Calculated properties

formula & symmetry & case & expt. & method & remark & result \\
\hline
AgAl2SbTe2 & I-4m2 & - & - & HSE06 & - & calculated least direct gap 1.39 eV \\
hafnium titanium antimonide (Hf2TiSb) & Cmcm & - & - & r2SCAN & - & spin polarisation of the current, negative for the minority spin -10 %; lowest plasma frequency of any direction 2.34 eV; highest plasma frequency of any direction 3.44 eV; resistivity times mean free path 20.4 10⁻¹⁶ Ω m²; resistivity times mean free path, along the best axis 14.3 10⁻¹⁶ Ω m²; resistivity times mean free path, along the worst axis 33.1 10⁻¹⁶ Ω m² \\
strontium phosphide (SrP) & P-62m & - & volume = 28.14 Å³/atom (diffraction) & r2SCAN+rVV10 & - & volume 28 Å³/atom \\
LaB2C2 & P4/mbm & - & - & PBEsol & - & rise of pressure for each kelvin at fixed volume and 300 K by PBEsol 2.41 MPa/K \\
K4Nb3SbO12 & Cm & - & - & r2SCAN & - & magnetic moment 0.0 μB/atom \\
lithium magnesium fluoride (LiMgF3) & Pna2_1 & - & - & r2SCAN & - & electronic permittivity 1.98; lowest optical vibration 63 cm⁻¹; highest vibration at Γ, with the longitudinal shift 648 cm⁻¹; polar coupling factor 1/ε∞ − 1/ε0 0.421 \\
LiIn2P2 & R-3m & - & - & r2SCAN & - & formation energy -0.5 eV/atom \\
rubidium chromium oxide (RbCrO2) & R-3m & - & - & r2SCAN+U+rVV10 & - & holes' least distance to the next band, among the states near their edge 0.46 eV; hole mass in the lightest direction 3.21 mₑ; hole mass in the heaviest direction 10.27 mₑ; holes' distance to the next band at their edge 0.84 eV \\
intermetallic Cu2TlGa5 & P4/nmm & - & - & r2SCAN & - & formation energy 0.0 eV/atom \\
platinum lead germanide (Pt5PbGe) & P4/mmm & - & - & r2SCAN & - & formation energy -0.3 eV/atom \\
γ-silicon nitride & - & - & formation enthalpy = -776 kJ/mol (powder, oxide melt drop solution calorimetry) & r2SCAN & - & formation energy -1.1 eV/atom \\
LiTlO2 & I41/amd & - & - & r2SCAN & - & formation energy -1.2 eV/atom \\
Hf2Ru3As2 & R3m & - & - & r2SCAN+rVV10 & - & formation energy -0.6 eV/atom \\
AlS & R3m & - & - & HSE06 & - & calculated band gap 2.2 eV \\
Na2UO4 & Pbam & - & - & HSE06 & - & calculated band gap 3.8 eV \\
barium palladium germanide (BaPd2Ge2) & I4/mmm & wavelength: 633, thickness: 10 & - & PBEsol, for the best-conducting or the mean polarisation & above a zero of ε1 at 1.44 eV that is too damped to count & energy of the lowest plasmon for the best-conducting or the mean polarisation 11.87 eV \\
sodium zirconium nitride (NaZr3N4) & Pm-3m & - & - & a learned potential, quasi-harmonic to first order, on a structure that the potential relaxed and DFT didn't & - & thermal expansion along c at 300 K by a learned potential 8.3 10⁻⁶/K \\
ZnB2O4 & C2 & - & - & r2SCAN+D4 & - & calculated least direct gap 4.65 eV \\
Cd2P2Se6 (cadmium phosphorus triselenide) & R-3 & - & - & r2SCAN & - & density-of-states mass of the electrons 0.29 mₑ; electron mass in the lightest direction 0.16 mₑ; electron mass in the heaviest direction 1.08 mₑ; electrons' distance to the next band at their edge 0.81 eV; density-of-states mass of the holes 4.71 mₑ; hole mass in the lightest direction 0.84 mₑ \\
SnTe (tin(II) telluride) & Cmcm & - & SnTe (NaCl structure (B1), Fm-3m): formation enthalpy = -61.2 kJ/mol, or -0.317 eV/atom (298 K) & r2SCAN+rVV10 & - & formation energy -0.3 eV/atom \\
intermetallic KMg2Hg2 & I4/mmm & - & - & anisotropic Eliashberg theory in PBEsol & - & superconducting temperature by anisotropic Eliashberg theory 0.4 K \\
ThRh2B2C & I4/mmm & - & - & time-dependent LDA & - & main peak of electron energy loss by TDDFT 30.1 eV \\
intermetallic Y3Al2 & P4/mbm & wavelength: 633, thickness: 10 & - & PBEsol & - & mean absorption of a small sphere in water from 700 to 1350 nm 8.1 μm² per μm³; mean ε2 of the transitions between bands from 800 to 2500 nm 33.1 \\
Al3PS3 & Pm & - & - & DD-RSH-CAM & - & calculated excess of the least direct gap over the band gap by DD-RSH-CAM 0.00 eV \\